Pd$_2$Pt$_3$Sn$_2$ (space group C2/m, #12) | r²SCAN | cell volume per atom: 17.6 Å^3/atom
FrCuUS$_3$ (space group Cmcm, #63) | r2SCAN+rVV10 | cell volume per atom: 26.8 Å^3/atom
La$_2$Ti$_3$O$_9$ (space group P$\bar{1}$, #2) | r²SCAN | cell volume per atom: 13.2 Å^3/atom
Cu(NO$_3$)$_2$·6H$_2$O (space group P$\bar{1}$, #2) | r2SCAN+rVV10 | cell volume per atom: 8.2 Å^3/atom; vs observed: volume 8.55 Å³/atom (93 K, diffraction)
RuPt$_3$ (space group P4/mmm, #123) | r²SCAN | cell volume per atom: 14.8 Å^3/atom
TlCuPdCl$_5$ (space group C2/c, #15) | r2SCAN+U+rVV10 | cell volume per atom: 24.3 Å^3/atom
C$_{10}$H$_9$N$_3$O$_2$ (space group P$\bar{1}$, #2) | r2SCAN+rVV10 | cell volume per atom: 9.3 Å^3/atom; vs observed: volume 9.86 Å³/atom (100 K, diffraction)
ScZr$_2$Pd$_9$ (space group P4/mmm, #123) | r²SCAN | cell volume per atom: 15.9 Å^3/atom